Calculated properties

When tetragonal Cr₄Mo (space group I4/m, No. 87) is calculated with WC, the theoretical band gap is 0.00 eV.

When the (11-20) surface of Sc2Zr3Zn2 (space group R3m) (4.8 Å film) is calculated with HSE03, the theoretical band gap is 0.00 eV.

When the (11-20) surface of NaCuBrI (space group P3m1) (10.8 Å film) is calculated with HISS, the theoretical band gap is 3.80 eV.

We ran r2SCAN+rVV10 on a (112̄0)-oriented hexagonal AlIn₃O₆ surface (space group P6̄m2, No. 187) (thickness t = 3.4 Å) and found that its theoretical band gap is 2.13 eV.

When monoclinic Hg₃Cd₂SeTe₄ (space group C2, No. 5) is calculated with HSE06, the theoretical band gap is 0.43 eV.

When orthorhombic SnSc₂MgSi (space group Pmc2₁, No. 26) is calculated with PBEsol, the theoretical band gap is 0.00 eV.

We ran LDA on the (100) surface of Co4Pd3 (space group Immm) (6.5 Å film) and found that its theoretical band gap is 0.00 eV.

We ran HSE06 on rhombohedral Au₂SbTe (space group R3̄m, No. 166) and found that its theoretical band gap is 0.00 eV.

We ran HSE06 on the (100) surface of H2InPO5 (space group P-1) (10.4 Å film) and found that its theoretical band gap is 3.47 eV.

When a (110)-oriented tetragonal AgNa₂Cl₃ surface (space group I4/mmm, No. 139) (thickness t = 11.1 Å) is calculated with r2SCAN, the theoretical band gap is 2.93 eV.

We ran HSE06 on monoclinic In₅Cl₃I₂ (space group C2/m, No. 12) and found that its theoretical band gap is 1.86 eV.

We ran TASK on trigonal CdI₂ (space group P3̄m1, No. 164) and found that its theoretical band gap is 3.51 eV. Experiment gives CdI2 (phase not stated) a band gap of 3.48 eV.

We ran HSE03 on the (100) surface of Ba2AgSbO6 (space group I4/m) (11.2 Å film) and found that its theoretical band gap is 1.36 eV.

We ran HSE06 on BaAg5Ga2 (space group Immm) and found that its theoretical band gap is 0.00 eV.

When CdSnSb2 (space group I-42d) is calculated with HISS+SOC, the theoretical band gap is 0.15 eV.

We ran r2SCAN+SOC on the (10-10) surface of Mg3RuPd2Sn3 (space group P-62m) (6.6 Å film) and found that its theoretical band gap is 0.00 eV.

We ran r2SCAN on a (001)-oriented orthorhombic ZnCaO₂ surface (space group Pnma, No. 62) (thickness t = 16.0 Å) and found that its theoretical band gap is 1.93 eV.

We ran HISS on tetragonal Mo₂V (space group I4/mmm, No. 139) and found that its theoretical band gap is 0.00 eV.

When a (010)-oriented orthorhombic SnAu₂BaS₄ surface (space group I222, No. 23) (thickness t = 3.8 Å) is calculated with MS0, the theoretical band gap is 2.31 eV.

We ran PBEsol on the (001) surface of Gd2SCl4 (space group C2/c) (10.3 Å film) and found that its theoretical band gap is 1.68 eV.

We ran HSE06 on monoclinic Ga₃AlBi₄O₁₂ (space group P2, No. 3) and found that its theoretical band gap is 3.23 eV.

When a (110)-oriented orthorhombic Ga₂NiCa surface (space group Cmcm, No. 63) (thickness t = 11.2 Å) is calculated with HSE06, the theoretical band gap is 0.00 eV.

We ran HSE06 on a (112̄0)-oriented hexagonal CoFe₅Mn₂ surface (space group P6̄m2, No. 187) (thickness t = 4.9 Å) and found that its theoretical band gap is 0.00 eV.

When monoclinic LiO (space group C2/m, No. 12) is calculated with HSE06, the theoretical band gap is 5.03 eV. Experimentally, LiO (P63/mmc) has an optical gap of 3.0 eV (powder, 295 K, UV/Vis diffuse reflectance).

When a (010) film of SnIn₅Au₃ (t_film ≈ 14 Å, surface ∥ parent {110}_cubic) is calculated with HSE06, the theoretical band gap is 0.00 eV.

When a (101̄1)-oriented trigonal InAg₆Ba₂ surface (space group P3̄m1, No. 164) (thickness t = 8.2 Å) is calculated with mBEEF, the theoretical band gap is 0.00 eV.

When a (010)-oriented monoclinic InPt₂SrSb surface (space group P2₁/m, No. 11) (thickness t = 6.8 Å) is calculated with HSE06, the theoretical band gap is 0.00 eV.

When SrPdO3 (space group Cmcm) is calculated with r2SCAN, the theoretical band gap is 0.79 eV.

We ran optPBE-vdW on the (101) surface of Pt4AgCu5 (space group P4/mmm) (10.8 Å film) and found that its theoretical band gap is 0.00 eV.

We ran r2SCAN+D3(BJ) on a sheet of monoclinic RhSbS₃ (space group P2₁/m, No. 11) (number of layers: 3) and found that its theoretical band gap is 0.18 eV.

We ran HSE06 on a (010)-oriented monoclinic Sc₂Fe₂CSn₂ surface (space group C2/m, No. 12) (thickness t = 8.4 Å) and found that its theoretical band gap is 0.00 eV.

When cubic MoV₆Ge (space group Pm3̄, No. 200) is calculated with r2SCAN, the theoretical band gap is 0.00 eV.